DFT results

Formula  Space group  Case  Functional  Calculated widest gap in the density of states around EF [eV]  Calculated energy separation between the highest filled and lowest empty states [eV]  experiment
MgAl2S4  Pnma  neutral Al-on-Mg antisite, 28-atom cell  PBEsol+D3(BJ)  2.750  0.000  undoped MgAl2S4 (Pnma): band gap = 4.33 eV (single crystal, 13 K, optical absorption)